DFT results

hexagonal-diamond germanium in P6_3/mmc, No. 194
functional: DFT-LDA
remark: doubtful
Hill shear modulus: 51.49 GPa
E_VRH: 125.1 GPa
νH: 0.215
hardness (Vickers, empirical estimate): 7.775 GPa
polycrystalline longitudinal elastic wave velocity vl: 5.064 km/s
speed of sound (shear waves, polycrystal): 3.052 km/s
experiment: Ge (Fd-3m): shear modulus 53.82 GPa (298 K, quasi-isotropic), Young's modulus 130 GPa, longitudinal speed of sound 5400 m/s, or 5.4 km/s (low frequency); Ge (cubic, Fd-3m): transverse speed of sound 3.207 km/s (0 K); Ge (diamond cubic, Fd-3m): Poisson's ratio 0.278 (125 to 375 K); Ge (diamond, Fd-3m): Vickers hardness 780 kgf/mm²

Gd2Y2Fe3C6 in R-3m, No. 166
functional: PBE+U
volume: 14.7 Å3/atom

Ti3Nb in Imm2, No. 44
functional: PET-OMAD-S (machine-learned potential)
volume: 16.9 Å3/atom

L12 TaIr3 in Pm-3m, +0.75% biaxial strain in the (001) plane
functional: CHGNet 0.3.0 (machine-learned potential)
remark: without LO-TO splitting
top zone-centre optical mode: 102 1/cm

gallium monoarsenide (GaAs) in R-3m, No. 166
functional: DFT (PBE)
C44: 33.36 GPa
νH: 0.223
hardness (Vickers, empirical estimate): 5.501 GPa
polycrystalline longitudinal elastic wave velocity vl: 4.586 km/s
speed of sound (shear waves, polycrystal): 2.738 km/s
Debye temperature from elastic constants: 309.8 K
experiment: GaAs (F-43m): Poisson's ratio 0.23, Knoop hardness 750 kgf/mm² (300 K), transverse speed of sound 3.35 km/s (300 K), Debye temperature 344 K (0 K); GaAs (cubic, F-43m): longitudinal speed of sound 5.2 km/s

delta-Al3Ni2 in P-3m1, No. 164
functional: EAM (force field)
volume: 15.7 Å3/atom

NiCuO4 in Amm2, No. 38
functional: rev-vdW-DF2
DOS within ~0.2 eV of EF: 0.535 states/eV per atom

ordered Hf0.75Zr0.25N in Pm-3m, No. 221
functional: DFT (PBE)
νH: 0.256
polycrystalline longitudinal elastic wave velocity vl: 6.263 km/s
speed of sound (shear waves, polycrystal): 3.585 km/s
Debye temperature from elastic constants: 520.6 K

VReSe2S2, 2D slab, +0.5% in-plane uniaxial strain perpendicular to the shortest lattice vector
functional: DFT (PBE)
resulting in-plane strain in the transverse direction: -0.114 %

mullite-type Bi2Al4O9
functional: DFT (PBE)
volume: 12.4 Å3/atom
experiment: volume 11.90 Å³/atom (diffraction)

YSc4InN6 in Amm2, No. 38, +2.4% equibiaxial strain in (001)
functional: r2SCAN meta-GGA
cell length a: 4.727 angstrom
b lattice parameter: 11.60 angstrom
cell length c: 6.381 angstrom
mass density: 4.439 g/cm³
average nearest-neighbor distance: 2.146 angstrom
minimum first-shell coordination distance d_min of In: 2.221 angstrom

SnGeSi2O8 in P2/m, No. 10, +1.2% equibiaxial strain in (001)
functional: MACE-MPA-0+D3(BJ) (machine-learned potential)
volume: 9.5 Å3/atom

WTi2VO8 in C2/m, No. 12, -0.5% equibiaxial strain in (010)
functional: DFT (PBE)
volume: 10.8 Å3/atom

GeS, sheet
functional: DFT (PBE)
remark: doubtful: it relaxed to a cell whose proportions differ from the given one's by over 8%
E_vac − E_VBM: 5.21 eV

trigonal Se in P3221
functional: r2SCAN meta-GGA
lowest zone-centre optic mode frequency (negative when imaginary): 92.81 1/cm

calcium metavanadate (CaV2O6) in C2/m, No. 12, +1% uniaxial deformation along [001], cell otherwise fixed
functional: DFT (PBE)
calculated minimum direct energy gap: 2.823 eV

SnGeSSe in R3m, No. 160
functional: DFT (PBEsol)
formation energy per atom: -0.34 eV atom⁻¹

lanthanum orthoniobate (LaNbO4) in Cmmm, No. 65
functional: DFT (PBEsol)
cell length a: 7.212 angstrom
b lattice parameter: 7.378 angstrom
cell length c: 3.275 angstrom
mass density: 5.639 g/cm³
average nearest-neighbor distance: 2.044 angstrom
experiment: LaNbO4 (monoclinic, C2/c): density 5.906 g/cm³ (powder, X-ray density, XRD unit cell)

ordered SnS0.5Se1.5 in P3m1, No. 156
functional: PBE+rVV10L
calculated electronic band gap: 0.61 eV

KScHf2O6 in Amm2, No. 38
functional: DFT (PBEsol)
remark: doubtful
electron effective mass: 2.01 m0

zirconium disulphide (ZrS2) in P-3m1, No. 164
functional: DFT-LDA
lowest zone-centre optic mode frequency (negative when imaginary): 167.2 1/cm

ordered Ta0.25Nb0.75N in Imm2, No. 44
functional: DFT (PBEsol)
cell length a: 2.955 angstrom
b lattice parameter: 11.04 angstrom
cell length c: 5.119 angstrom
mass density: 10.26 g/cm³
average nearest-neighbor distance: 2.187 angstrom
minimum first-shell coordination distance d_min of Nb: 2.193 angstrom

NaLiAl2Se4 in C222_1, No. 20
functional: optB88-vdW
formation energy per atom: -1.16 eV atom⁻¹

AsSb3 in Cm, No. 8
functional: rVV10
lowest zone-centre optic mode frequency (negative when imaginary): 33.63 1/cm